Calculated properties

[HSE12] GaBNP (Pmc21): cell volume per atom = 11.7 Å³ per atom
[PBEsol+DMFT] ε-Fe: largest paramagnetic-state d-shell local moment at long times = 0.349 Bohr magnetons, max. instantaneous d moment = 1.855 Bohr magnetons, quasiparticle mass renormalization = 1.550
[HSE06] Sc₂GeTe (P6₃/mmc, no. 194): average DOS within approximately ±0.2 eV of the Fermi level = 0.116 states/eV per atom
[PBEsol] Gd₃AlO (P4̄m2, no. 115): cell volume per atom = 21.1 Å³ per atom
[BEEF-vdW] YScNb₂Ge₂ (P4mm, no. 99): average DOS within approximately ±0.2 eV of the Fermi level = 1.068 states/eV per atom
[HSE06] K3NaAg2Te3 (Amm2) (remark: doubtful: the cell and its end members may not have kept one structure): mixing energy relative to KNaTe and KAgTe in the P6̄2m structure = -0.168 meV per atom
[HSE06] Mg4SSe2Te (R3m): calculated energy gap = 2.33 eV
[PBEsol+DMFT] La₃RhZn₂ (P4/mmm, no. 123): largest paramagnetic-state d-shell local moment at long times = 0.031 Bohr magnetons, max. instantaneous d moment = 1.210 Bohr magnetons, quasiparticle mass renormalization = 1.014
[MACE-MPA-0 (machine-learned potential)] In₃B₂NAs₄ (R3m, no. 160): incompressibility = 63 GPa
[optB88-vdW] SnSi₅ (C2/m, no. 12): directionally averaged hole effective mass (harmonic mean) = 0.192 mₑ
[SevenNet-0 (machine-learned potential)] Y₂TiInN (P4/mmm, no. 123) (remark: without LO-TO splitting): top zone-centre optical mode = 308 cm^-1
[r2SCAN+D3(BJ)] Mg₂Cd₂Te₃S (Cm, no. 8) (remark: doubtful: it includes the strain energy of another functional's geometry): ΔH_f = -0.89 eV per atom
[LDA] KTlCu₂Br₄ (I222, no. 23): cell volume per atom = 27.3 Å³ per atom
[r2SCAN] HfSn₂GeO₈ (Imm2, no. 44): calculated min. direct gap = 2.462 eV
[PBEsol] YTaN₂O (Ima2, no. 46): directionally averaged hole effective mass (harmonic mean) = 1.593 mₑ, Voigt–Reuss–Hill shear modulus = 106.7 GPa, Young's modulus (Voigt–Reuss–Hill average) = 276.2 GPa, ν_VRH = 0.295, polycrystalline longitudinal elastic wave velocity v_l = 6.555 km/s
[HSE06] MoRu (Pm3̄m, no. 221), lattice fixed to that of VRu: average DOS within approximately ±0.2 eV of the Fermi level = 1.167 states/eV per atom, mean Fermi speed = 6.601 10⁵ m/s
[r2SCAN+D3(BJ)] InS (R3̄m, no. 166), -3% equibiaxial strain in (0001): cell volume per atom = 25.4 Å³ per atom [lab value: unstrained InS (Pnnm): volume = 23.29 Å³/atom (diffraction)]
[PBEsol] Ti2TaMoNb2C6 (C2), -1% biaxial strain in the (001) plane: cell volume per atom = 10.3 Å³ per atom
[r2SCAN] Ba2HfS4 (I4/mmm), -1.5% biaxial strain in the (001) plane (remark: doubtful): one-third of the trace of the high-frequency dielectric tensor = 6.223, isotropically averaged refractive index n(λ → ∞) = 2.495
[PET-OMat-S (machine-learned potential)] RbCO3 (R-3c), -2.4% biaxial strain in the (11-20) plane: lowest ω_opt(Γ) (< 0 if imaginary) = -31.90 cm^-1
[HISS+SOC] LiAu₂Sn (Fm3̄m, no. 225): cell volume per atom = 17.8 Å³ per atom
[r2SCAN+D4] In4GaAl3As8 (I-4m2) (remark: doubtful: it includes the strain energy of another functional's geometry): ΔH_f = -0.46 eV per atom
[PBEsol] In₂AlP₂Sb (Cm, no. 8): incompressibility = 62 GPa
[PBEsol0+SOC] GeTiO4 (P21/c): calculated min. direct gap = 3.917 eV
[HSE06] Li₂AlInSe₄ (I4̄, no. 82) (remark: without LO-TO splitting): top zone-centre optical mode = 362 cm^-1
[HISS+SOC] Mg₄RhAg (P4/mmm, no. 123), at 4.5 GPa: cell volume per atom = 17.0 Å³ per atom
[HSE06] WVGeSi₃ (Amm2, no. 38): calculated energy gap = 0.00 eV
[HSE12s] NbCu5 (Cmmm): calculated energy gap = 0.00 eV
[r2SCAN] PdNiGeSi (Pmn2₁, no. 31): ΔH_f = -0.37 eV per atom
[TASK] Se (C2, no. 5) (remark: doubtful: the result may owe much to the strain of another method's geometry): calculated energy gap = 0.88 eV [lab value: Se (hexagonal tellurium structure): band gap = 1.8 eV (298 K)]
[PBEsol] Mg2Cd5STe6 (R3m), +2.4% biaxial strain in the (0001) plane, other dimensions held: lowest ω_opt(Γ) (< 0 if imaginary) = 17.38 cm^-1
[QSGW] cubic AlN (F4̄3m, no. 216), +0.75% uniaxial deformation along [111]: calculated energy gap = 5.72 eV [lab value: unstrained AlN (zinc blende, F-43m): band gap = 5.34 eV (indirect)]